DFT results

According to r2SCAN+D4, hafnium indium carbide MAX phase in P63/mmc has a volume of 17.5 Å³/atom.

At the HSE06+D3 level, alpha-V2O5 in Pmmn shows a volume of 12.5 Å³/atom. In experiments on it, the volume is 12.91 Å³/atom (diffraction).

According to optB88-vdW, cobalt diphosphide in P21/c has a volume of 13.3 Å³/atom.

At the r2SCAN+D3 level, cubic Laves phase Fe2Lu shows a volume of 15.4 Å³/atom.